Calculated properties

vdW-DF2 run on monoclinic RbSO2F (rubidium fluorosulfite) (No. 11) finished: calculated largest spacing between adjacent energy levels near the Fermi level = 3.320 eV, calculated E_gap (HOMO-LUMO) = 3.320 eV
PBE run on trigonal B2CHg3Ru9 (No. 164) finished: magnetization M = 0.32 μB per atom
LDA (VWN) run on α′-Ag3In (Pm-3m), (111) surface, 4.9 Å film (remark: doubtful) finished: mean density of states in a window of roughly ±0.2 eV centred on E_F = 0.303 states/eV per atom
PBE run on tetragonal Co2HfSi (No. 123) (remark: doubtful: it includes the strain energy of another functional's geometry) finished: enthalpy of formation = -0.44 eV/atom
PBE run on triclinic Ni3O12TiY4 (No. 2) finished: mean density of states in a window of roughly ±0.4 eV centred on E_F = 0.197 states/eV per atom, DOS spin polarization near E_F = 13.52 %, maximum local spin moment = 1.368 Bohr magnetons, energy relative to the composition-weighted average of YTiO3 and YNiO3 in their Pnma forms = -80.61 meV/atom
SCAN run on orthorhombic IrSSb (No. 31) finished: average electron effective mass = 0.50 mₑ
LDA run on chalcopyrite-type zinc silicon phosphide, (110) face, 5.7 Å thick layer finished: ionization energy = 5.63 eV
rev-vdW-DF2 run on tetragonal thallium monosulfide (No. 140) finished: volume = 26.7 Å³ per atom; vs lab value: volume 25.76 Å³/atom (diffraction)
PET-OMAD-S (machine-learned potential) run on ScAlN2 (P3m1) finished: volume = 12.3 Å³ per atom
LDA run on MnFe2Co2 (Imm2), (010) surface, 3.5 Å film finished: work function = 4.58 eV
PBE run on tetragonal Au2BaMn (No. 123), (110) face, 9.7 Å thick layer finished: mean density of states in a window of roughly ±0.2 eV centred on E_F = 0.675 states/eV per atom, DOS spin polarization near E_F = -33.00 %, maximum local spin moment = 4.082 Bohr magnetons
optB88-vdW run on In2AsP (P-4m2), Se substituting for P (site 1 of 2), 1 in 6 (remark: doubtful: it includes the strain energy of another functional's geometry) finished: substitution energy = -0.05 eV
r2SCAN run on rhombohedral ordered Sn0.25Si0.25Ge0.5 (No. 160), neutral Ge on the Si site (site 1 of 2), vs. pure elements, 32 atoms/cell (remark: doubtful: it includes the strain energy of another functional's geometry) finished: formation energy = -0.10 eV
SevenNet-0 (machine-learned potential) run on cubic ordered Ge0.125Si0.875 (No. 215), neutral Si-site vacancy (next to 1 Ge and 3 Si), supercell size: 32 atoms, chemical potential limit: Ge-rich finished: formation energy = 1.98 eV
PBEsol run on rhombohedral Sb2SnTe4 (No. 166), atomically thin sheet, number of layers: 2 finished: electron affinity = 4.40 eV
PBE run on cubic AlMn2Nb (No. 225) finished: mean density of states in a window of roughly ±0.4 eV centred on E_F = 0.755 states/eV per atom, DOS spin polarization near E_F = -78.91 %, maximum local spin moment = 1.200 Bohr magnetons
PET-OMat-S (machine-learned potential) run on HfS4Se2SnZr, atomically thin sheet finished: alloy formation energy referenced to the corresponding HfZrSnSe6 and HfZrSnS6 sheets = -0.609 meV/atom
LDA run on Ni (nickel), (11-20) surface slab, with a thickness of about 8 Å finished: mean density of states in a window of roughly ±0.2 eV centred on E_F = 1.905 states/eV per atom, DOS spin polarization near E_F = -83.21 %, maximum local spin moment = 0.779 Bohr magnetons
GLLB-SC run on hexagonal SnO2 (tin dioxide) (No. 186) finished: average electron effective mass = 0.33 mₑ; vs lab value: SnO2 (P42/mnm): electron mass 0.3 m_e (density-of-states)
r2SCAN+rVV10 run on hexagonal BiNi2Sb (No. 187) finished: mean density of states in a window of roughly ±0.4 eV centred on E_F = 0.551 states/eV per atom
PBEsol run on monoclinic ordered Ge0.25Si0.75 (No. 8) finished: lattice parameter a = 6.718 angstrom, unit-cell parameter b = 3.879 angstrom, c = 6.717 angstrom, crystal density = 3.157 g/cc, average nearest-neighbor distance ⟨d_NN⟩ = 2.362 angstrom, mean separation ⟨d⟩ between germanium and its 4 closest neighbors = 2.389 angstrom
HSE03 run on monoclinic ordered ScGa0.5Al0.5O3 (No. 8) finished: calculated largest spacing between adjacent energy levels near the Fermi level = 4.401 eV, calculated E_gap (HOMO-LUMO) = 4.401 eV
PBE run on SiGe (Pm), neutral Ge interstitial, 32-atom cell, Si-rich (remark: doubtful) finished: formation energy = 2.92 eV
PBEsol run on Heusler Co2SnTi, Zn incorporated on the Co sublattice, substituted fraction x = 1/16 finished: mean density of states in a window of roughly ±0.4 eV centred on E_F = 0.531 states/eV per atom, DOS spin polarization near E_F = 3.34 %, total spin moment per cell = 14.84 Bohr magnetons, maximum local spin moment = 1.072 Bohr magnetons
PBE run on hcp hafnium (No. 194), (11-20) face, 4.8 Å thick layer finished: average nearest-neighbor distance ⟨d_NN⟩ = 2.985 angstrom, extent of the slab's atomic coordinates along the surface normal = 2.973 angstrom, minimum nearest-neighbour distance = 2.973 angstrom
PW91 run on cubic ordered Na0.25Li0.75H (No. 221) finished: enthalpy of formation = -0.32 eV/atom
r2SCAN+rVV10 run on orthorhombic Au2SO4 (gold(I) sulfate) (No. 70), atomically thin sheet, number of layers: 4 finished: ionization energy = 5.76 eV
PBEsol+D3(BJ) run on rhombohedral AlBN2 (No. 160) (remark: doubtful: it includes the strain energy of another functional's geometry) finished: enthalpy of formation = -1.13 eV/atom
PBE run on monoclinic ordered Sn0.5Ge0.5Si2N4 (No. 6), neutral Si-site vacancy (site 3 of 4), supercell size: 28 atoms finished: calculated largest spacing between adjacent energy levels near the Fermi level = 0.461 eV, calculated E_gap (HOMO-LUMO) = 0.461 eV
PBE run on monoclinic Hf4PtS8Se2 (No. 8) (remark: doubtful) finished: hole effective mass (harmonic mean over directions) = 0.388 mₑ
PBE+rVV10L run on WMoS3Se (Cm), sheet, 1 layer (remark: doubtful) finished: electron affinity = 4.18 eV
r2SCAN run on trigonal BaO9Sn3Sr2 (No. 164) finished: crystal density = 6.574 g/cc, average nearest-neighbor distance ⟨d_NN⟩ = 2.204 angstrom, lattice parameter a = 5.786 angstrom, c = 7.080 angstrom, mean separation ⟨d⟩ between barium and its 12 closest neighbors = 2.911 angstrom, mean separation ⟨d⟩ between strontium and its 12 closest neighbors = 2.883 angstrom